First-principles data

## MgMoO4 [P21/c]
BEEF-vdW results
calculated band-gap energy: 4.30 eV
experiment: MgMoO4 (C2/m): optical gap 4.97 eV (the energy at which the edge's Urbach tails converge, from 100 to 500 K, by optical absorption, on a single crystal)

## Ba4SiGeS4Se4 [Pm]
hybrid DFT (HSE06) results
calculated band-gap energy: 3.17 eV

## CuBi2MnO6 [C2/m]
PBEsol+DMFT results
remark: not the ground state
calculated band-gap energy: 1.93 eV

## BeHF [I2_12_12_1], -1% biaxial strain in the (100) plane
r²SCANh results
calculated band-gap energy: 7.83 eV

## Ca3Sr3As4P2 [P-62m]
hybrid DFT (HSE06) results
calculated band-gap energy: 0.39 eV

## TiMo3Ru4 [P-6m2]
DFT (r2SCAN) results
calculated band-gap energy: 0.00 eV

## TiSnSe4 [P222_1], on the lattice of TiSnS4
hybrid DFT (HSE06) results
calculated band-gap energy: 1.64 eV

## Li2HfBr2I4 [C2/m]
hybrid DFT (HSE06) results
calculated band-gap energy: 3.22 eV

## Mg3TaN3 [Cmcm]
DFT-LDA results
remark: doubtful: the gap is so narrow that the bands may be crossed or inverted
calculated band-gap energy: 0.02 eV

## InGaAs2 [Cm]
hybrid DFT (HSE06) results
calculated band-gap energy: 0.64 eV
experiment: Ga0.5In0.5As (alloy, F-43m): band gap 0.72 eV (polycrystal, 300 K, direct, n = 5e16 to 2.5e18 cm-3, photoconductivity)

## beta-PbO2, -2.4% biaxial strain in the (100) plane
GW (G₀W₀@PBEsol) results
remark: doubtful: the step to a band edge, which was taken from another method's bands, may not hold here
calculated band-gap energy: 0.47 eV
experiment: unstrained PbO2 (β, P42/mnm): optical gap 1.7 eV

## HfNb2WN4 [Pmm2]
hybrid DFT (HSE06) results
calculated band-gap energy: 0.00 eV

## W3MoS3Se5 [P3m1], +2% biaxial strain in the (0001) plane
HISS results
calculated band-gap energy: 0.64 eV

## MgCd3SeTe3 [Pmm2], -2% uniaxial strain along [010]
PBE0-1/3 results
calculated band-gap energy: 2.84 eV

## MgZn2SSe2 [P3m1]
DFT (PBEsol) results
calculated band-gap energy: 0.00 eV

## Cu3Au-type Pt3Mg
HISS results
calculated band-gap energy: 0.00 eV

## SrBO3 [P1], on the lattice of BaBO3
DD-PBE0+SOC results
calculated band-gap energy: 7.41 eV

## BaSrTe2 [P4/mmm], at 3 GPa
B3PW91 results
calculated band-gap energy: 2.60 eV

## V6N2O [P-31m]
hybrid DFT (HSE06) results
calculated band-gap energy: 0.00 eV

## Sr2LuSbO6 [C2/m]
DFT (r2SCAN) results
calculated band-gap energy: 4.35 eV

## SrH2GeO2BrCl [Cm]
evGW0@r²SCAN results
calculated band-gap energy: 4.84 eV

## TiRuAgPt [Pmmm]
PBEsol+DMFT results
calculated band-gap energy: 0.00 eV

## CsBiN [C2/m], -1% biaxial strain in the (010) plane
hybrid DFT (HSE06) results
remark: doubtful: it relaxed to a cell whose proportions differ from the given one's by over 8%
calculated band-gap energy: 0.00 eV

## Nb2MoPt [P4/mmm]
hybrid DFT (HSE06) results
calculated band-gap energy: 0.00 eV